DFT results

Compound; Space group; System; Method; Result; experiment
SrRh2B2; Fddd; -; PET-OMAD-S (machine-learned potential); volume per atom 14.8 Å^3/atom; volume 15.02 Å³/atom (diffraction)
BrClMg2S4Sb2; Cm, no. 8; -; PBEsol; volume per atom 22.3 Å^3/atom; -
Li3Se2TaTe2; Cmm2, no. 35; -0.75% uniaxial strain along [010]; PBEsol; ε(0) 4.8; -
ScCa2BiO6; R3; -; M06-SX; calculated smallest valence-to-conduction band gap at the same k-point 4.592 eV; -